Calculated properties

Crystal  Symmetry  System  Method  Remark  Result  lab value
Au₂BiPd  P3m1, trigonal  at 8 GPa  PBEsol  doubtful  mean Fermi velocity ⟨vF⟩ 8.288 10⁵ m/s  -
Hf₃N₂Ti  Amm2, orthorhombic  +1.2% uniaxial strain along [001]  PBE  -  atomic volume 14.8 Å3/atom  -
O₃SrTi  Amm2, orthorhombic  +2% biaxial strain in the (010) plane  GW (G0W0@PBEsol)  -  computed energy band gap 3.79 eV  unstrained O3SrTi (perovskite, Pm-3m): band gap = 3.25 eV (ellipsometry)
MgZn5O6  P3m1  +1% biaxial strain in the (0001) plane  PBEsol  -  lattice parameter a 3.279 Å; c-axis length 15.43 Å; crystallographic density Dx 5.169 g/cm³; average nearest-neighbor distance 1.981 Å; shortest Mg nearest-neighbour distance 1.971 Å; distance from magnesium to the furthest atom in its first coordination sphere 1.989 Å  -
MoSeTe  P6₃mc, hexagonal  -0.5% biaxial strain in the (0001) plane  r2SCAN  -  computed energy band gap 0.67 eV  -
GeSn  P6₃mc, hexagonal  -  GFN1-xTB (tight binding)  -  atomic volume 28.3 Å3/atom  -
Al₂O₃  R3m, rhombohedral  +1.2% uniaxial strain along [0001]  GLLB-SC  -  directionally averaged hole effective mass (harmonic mean) 0.930 m₀  -
As₂Ga₃InSb₂  P3m1, trigonal  +2.4% biaxial strain in the (0001) plane, other dimensions held  PET-MAD-S 1.6 (machine-learned potential)  -  softest optical mode frequency at q = 0 (negative if unstable) 35.46 cm-1  -
AsBaGeNi₂  C2/m, monoclinic  -1% uniaxial strain along [010]  PBE  -  density of electronic states g(E) within roughly 0.2 eV on either side of the Fermi level 0.652 states/eV per atom  -
Ga₄HfV  Pmmm, orthorhombic  -  PET-OMat-S (machine-learned potential)  -  E_f -0.13 eV/atom  -
Bi₂GdPt₂Y  R3m, rhombohedral  -  HSE06  -  computed energy band gap 0.00 eV  -
alpha-Zn3P2  P42/nmc  +1% biaxial strain in the (001) plane  PBEsol  -  strain energy 1.017 meV/atom; average in-plane stress (tensile positive) 1.076 GPa  -
Al₃BiO₉Sc₂  Cmmm, orthorhombic  -  MACE-MPA-0 (machine-learned potential)  -  softest optical mode frequency at q = 0 (negative if unstable) -270.5 cm-1  -
N₂ScTa  P6₃/mmc, hexagonal  +1.5% shear strain between [11-20] and [0001]  PBE  -  density of electronic states g(E) within roughly 0.2 eV on either side of the Fermi level 0.016 states/eV per atom; strain energy 1.474 meV/atom; shearing stress 2.879 GPa  -
Li4CuFeO4  P2/m  -  revPBE  -  magnetic moment per atom 0.22 μB per atom  -
Y2Hf3C4P  R3m  -  PET-MAD-S 1.6 (machine-learned potential)  -  B0 146 GPa  -